Computed values

- ZnPt₉Hf₂ (No. 123), copper-on-platinum substitution (site 2 of 4), 1 in every 18 substituted: DFT (r2SCAN) density of states within about 0.4 eV of the Fermi energy 0.413 states/eV per atom
- InLa₃Mg₂ (No. 123), (110) surface plane, 5.5-Å-thick slab: hybrid DFT (HSE06) density of states within about 0.2 eV of the Fermi energy 0.942 states/eV per atom
- Y₅LaAs₆ (No. 12): DFT (PBEsol) enthalpy of formation -1.57 eV/atom
- SiGe (No. 59), neutral lithium interstitial defect, 32-atom host supercell, Ge-rich regime: r²SCAN+rVV10 (remark: doubtful: it includes the strain energy of another functional's geometry) defect formation energy 0.24 eV
- TaCu₂KSe₄ (No. 6), neutral argon interstitial defect, 32 atoms/cell: DD-r²SCANH computed width of the largest electronic gap close to EF 3.004 eV, computed gap between the highest occupied and lowest unoccupied levels 3.004 eV
- CoMoVTi (No. 99), (110) surface plane, 8.5-Å-thick slab: DFT (LDA) (remark: doubtful: it includes the strain energy of another functional's geometry) surface energy 2.66 J/m²
- CoMn₂Si (No. 47): PBEsol+DMFT largest screened d-shell local moment in the paramagnetic phase 2.806 μB, largest instantaneous d-shell moment m_inst 3.133 μB
- MoNaF₆ (No. 225): DFT (r2SCAN) a-axis lattice constant 8.272 Å, crystallographic density Dx 2.733 g cm⁻³, nearest-neighbor distance averaged over all atoms 1.935 Å, shortest nearest-neighbor distance 1.891 Å [expt.: a = 8.15 Å (cubic, NaSbF6 type, X-ray powder diffraction)]
- SrThCl6 (R-3), (10-10) surface, 9.8 Å film: DFT (PBEsol) VBM depth below vacuum 6.72 eV
- Ga₂SeS (No. 10), sheet, 2L: HISS CBM depth below vacuum 3.44 eV
- IrZrSb (No. 111): DFT (PBEsol) stiffness matrix element C33 237.5 GPa, stiffness matrix element C44 57.22 GPa, maximum zone-centre vibrational frequency of the computational cell 251.7 cm⁻¹, Poisson's ratio (Hill) 0.319, polycrystalline longitudinal sound velocity 4.703 km/s, polycrystalline transverse sound velocity 2.424 km/s [expt.: IrZrSb (F-43m): longitudinal speed of sound 4.479 km/s (polycrystal, 97% dense, 295 K, ultrasonic measurement), transverse speed of sound 2.486 km/s (polycrystal, 97% dense, 295 K, ultrasonic measurement)]
- AgAu₂Nb (No. 123): DFT (r2SCAN) enthalpy of formation -0.12 eV/atom